AcIr3Al2 (P6/mmm) by r2SCAN meta-GGA => E_form -0.89 eV/atom
AcCuO3 (Pm-3m) by DFT (PBEsol) => electron-phonon-coupling-weighted log-average phonon energy 38.2 meV, λ⟨ω²⟩ 527 meV²
tribasic sodium phosphate (Na3PO4) (Cmcm) by r2SCAN+rVV10 => D_calc 2.47 g/cm³, crystal binding energy relative to isolated atoms 4.66 eV/atom; vs measured: Na3PO4 (P-421c): cohesive energy 4.6 eV per atom (enthalpy of atomisation at 298 K)
Na3Hg6Sn4F23 (P1) by an independent-particle absorption spectrum (r2SCAN, shifted to HSE06's gap) => optical anisotropy Δn (589 nm) 0.648, real refractive index (589 nm) 1.91, theoretical optical absorption edge minus bandgap 0.14 eV
BaMg2Se3 (Cmc2_1) by r2SCAN meta-GGA => high-frequency dielectric constant ε∞ 4.21, wavenumber of the lowest optical phonon at the Γ point 34 cm^-1, wavenumber of the highest vibrational mode at the Brillouin zone center with TO–LO splitting 333 cm^-1, mean infrared-active phonon frequency 97 cm^-1
B2 PdBe by r2SCAN meta-GGA => D_calc 8.62 g/cm³, energy relative to competing phases -42 meV per atom, crystal binding energy relative to isolated atoms 4.53 eV/atom, density of states at the Fermi energy 0.46 per eV per atom; vs measured: density 8.54 g/cm³ (X-ray density)
Li2SiF6 (P312) by r2SCAN meta-GGA => E_form -3.36 eV/atom; vs measured: Li2SiF6 (P321): formation enthalpy -704.4 kcal/mol (298 K)
SrPb2F6 (Immm) by DD-RSH-CAM with spin-orbit coupling => theoretical DD-RSH-CAM direct–fundamental gap difference Eg,dir − Eg 0.47 eV
Sc2ZrTe3 (P63/mmc) by r2SCAN meta-GGA => magnetic moment 0.00 Bohr magnetons per atom
Tl3AlF6 (Fm-3m) by HSE06, of the electrons alone, at long wavelengths => n_max − n_min 0.000, refraction index 1.700
CdAlCl4 (P-1), scheme: MBD-FI, parts: layers by HSE06 without dispersion (on r2SCAN+D4's structures) => exfoliation energy per unit area from dispersion-uncorrected HSE06 -1.6 meV Å⁻²
CsGaSiO4 (Pna2_1) by r2SCAN, of the electrons alone, at long wavelengths => refraction index 1.624, n_max − n_min 0.011
hydrogen chloride phase III by r2SCAN+D4 => volume 18.8 Å3/atom; vs measured: volume 19.77 Å³/atom (diffraction)
Rb2Pd3Se4 (Fddd) by r2SCAN meta-GGA => D_calc 5.43 g/cm³, energy relative to competing phases -67 meV per atom, crystal binding energy relative to isolated atoms 3.49 eV/atom
indium telluride chloride (InTeCl) (C2/m) by r2SCAN, of the electrons alone, at long wavelengths => n_max − n_min 0.415, refraction index 2.360
Li2MnZr2I12 (P-31m) by r2SCAN+rVV10 => E_form -1.06 eV/atom